First-principles data

Stillinger-Weber (force field) predicts that ordered Zn0.5Hg0.5Se [P3m1, trigonal] has an isotropic shear modulus μ (Hill approximation) of 22.50 GPa, a Young's modulus E in the Hill approximation of 59.88 GPa, an elastic stiffness c11 of 100.4 GPa, an elastic stiffness c12 of 47.21 GPa, an elastic stiffness c13 of 38.59 GPa and an elastic stiffness c33 of 84.54 GPa. PET-OMAD-S (machine-learned potential) gives Nb (columbium) (-3% [110] uniaxial strain) a volume per atom of 17.5 Å^3/atom. In experiments on unstrained Nb (Im-3m), the volume is 18.07 Å³/atom (diffraction). PBEsol predicts that rock-salt CaTe [Fm-3m] (-3% biaxial strain in the (111) plane, other dimensions held) has a calculated bandgap of 1.03 eV. As measured, unstrained CaTe (Fm-3m) has an optical gap of 4.1 eV. PBEsol predicts that wurtzite zinc monosulfide [P6_3mc, hexagonal] (remark: doubtful) has a c-axis lattice thermal conductivity at 300 K of 42.48 W/(m·K). In experiments on ZnS (phase not stated), the thermal conductivity is 0.26 W/(cm K) (300 K). PBEsol gives TiVC2 [P4/mmm] (remark: without LO-TO splitting) a highest-frequency Γ mode without LO–TO splitting of 693 cm-1. PET-OMat-S (machine-learned potential) gives rhombohedral Al4C3 [R-3m] a volume per atom of 11.7 Å^3/atom. Experiment gives it a volume of 11.42 Å³/atom (diffraction). WC gives ceria (CeO2) [Fm-3m] (+1.5% biaxial strain in the (001) plane, other dimensions held) an E_strained − E_unstrained of 7.956 meV per atom and a mean in-plane stress σ∥ (positive = tensile) of 6.559 GPa. HSE06 predicts that ScGaN2 [P3m1] (-3% biaxial strain in the (0001) plane) has a calculated min. direct gap of 3.809 eV. PBE gives Mg4H3F5 [Imm2, orthorhombic] a volume per atom of 11.0 Å^3/atom. r2SCAN predicts that Pd2CuIn [P3m1, trigonal] has a volume per atom of 15.9 Å^3/atom. r2SCAN predicts that LuRu2Si2 [I4/mmm, tetragonal] has a volume per atom of 16.1 Å^3/atom. Experiment gives it a volume of 16.11 Å³/atom (diffraction). r2SCAN gives antifluorite disodium selenide [Fm-3m, cubic] a volume per atom of 26.0 Å^3/atom. In the lab, Na2Se (Fm-3m) shows a volume of 26.31 Å³/atom (diffraction). PBEsol predicts that AlBP2 [R3m, rhombohedral] has a hole conductivity effective mass (directional harmonic mean) of 0.347 m₀, an isotropic shear modulus μ (Hill approximation) of 71.77 GPa, a Young's modulus E in the Hill approximation of 176.3 GPa, an elastic stiffness c11 of 197.4 GPa and an elastic stiffness c12 of 48.28 GPa. PET-OMat-S (machine-learned potential) predicts that Mo3Al [Immm, orthorhombic] has a volume per atom of 15.5 Å^3/atom. MACE-MPA-0 (machine-learned potential) predicts that rock-salt LaTe [Fm-3m] (-4.5% biaxial strain in the (111) plane, other dimensions held) has an E_strained − E_unstrained of 56.30 meV per atom and a mean in-plane stress σ∥ (positive = tensile) of -6.559 GPa. PBEsol predicts that CsN2 [I4/mmm] has a ΔEf of -0.23 eV/atom. PBEsol gives alpha-quartz silicon(IV) oxide [P3_121, trigonal] a unit cell dimension a of 4.958 angstrom, a length of lattice vector c of 5.453 angstrom, a density of 2.578 g/cm^3, a nearest-neighbor distance averaged over all atoms of 1.621 angstrom, a shortest O nearest-neighbour distance of 1.621 angstrom and a first-shell O bond distance (max.) of 1.625 angstrom. Experiment gives SiO2 (P3121) a = 4.91, c = 5.4 Å (low quartz (trigonal), low-temperature form, called beta in source) and a density of 2.65 g/cm³ (α-quartz (low quartz)). PBEsol predicts that MgCNi3 [Pm-3m, cubic] (biaxially strained by -1% in the (001) plane) has a volume per atom of 10.6 Å^3/atom. PBEsol gives AlB2-type titanium diboride [P6/mmm, hexagonal] (biaxially strained by -3% in the (0001) plane) an electrical resistivity at 300 K of 4.7 micro-ohm cm. Experimentally, unstrained TiB2 (C32 hexagonal, P6/mmm) has a resistivity of 9 μΩ cm. MS2 gives zinc-blende BP [F-43m] a hole conductivity effective mass (directional harmonic mean) of 0.309 m₀. r2SCAN predicts that CaZnO2 [I4_1/amd, tetragonal] has a ΔEf of -2.37 eV/atom. r2SCAN gives ScAg2 [I4/mmm, tetragonal] (remark: doubtful: it includes the strain energy of another functional's geometry) a ΔEf of -0.30 eV/atom. PBE+D3 predicts that ordered Mg0.5Hg0.5S [P-4m2, tetragonal] has a bulk modulus K of 60 GPa. r2SCAN gives B1 zirconium(IV) carbide (biaxially strained by +1.5% in the (001) plane) a lowest zone-centre optic mode frequency (negative when imaginary) of 360.0 cm-1, a phonon-induced electrical resistivity parallel to the basal plane at 300 K of 21.01 micro-ohm cm, an e-ph resistivity at 300 K (I ∥ c) of 19.42 micro-ohm cm, an e-ph coupling constant of 0.210 and a mean free path of electrons at 300 K of 18.62 nm. Experiment gives unstrained ZrC (Fm-3m) a resistivity of 42 μΩ cm (298 K) and a resistivity of 68 μΩ cm. Tersoff (force field) predicts that wurtzite ZnO [P63mc] (+2.4% biaxial strain in the (0001) plane) has an E_strained − E_unstrained of 9.359 meV per atom and a mean in-plane stress σ∥ (positive = tensile) of 5.282 GPa. LDA predicts that RhNiAl2 [P4/mmm] has a volume per atom of 12.2 Å^3/atom. PET-MAD-S 1.6 (machine-learned potential) predicts that InP (indium monophosphide) (biaxially strained by -1.5% in the (001) plane) has a volume per atom of 25.4 Å^3/atom. When unstrained InP (F-43m) is measured, the volume is 25.41 Å³/atom (diffraction). r2SCAN gives MgGeP2 (magnesium germanium diphosphide) [P3m1, trigonal] (remark: doubtful) a density of states N(E) averaged over approximately EF ± 0.2 eV of 0.097 states/eV per atom. WC predicts that cubic caesium silver bismuth chloride (remark: doubtful: it includes the strain energy of another functional's geometry) has a ΔEf of -1.38 eV/atom. optB88-vdW predicts that WAs2 (tungsten diarsenide) [C2/m, monoclinic] (with the lattice vectors of NbAs2) has a calculated bandgap of 0.00 eV. PBE predicts that NaNCO [R3m, rhombohedral] (biaxially strained by -1% in the (0001) plane) has a hole conductivity effective mass (directional harmonic mean) of 2.391 m₀. r2SCAN predicts that NaN3 (sodium azide) [R-3m, rhombohedral] has a hole conductivity effective mass (directional harmonic mean) of 2.119 m₀.